Calculated properties

NaGeTaO5 in C2/c by r2SCAN+rVV10 => volume 12.6 Å³/atom; vs experiment: volume 12.84 Å³/atom (diffraction)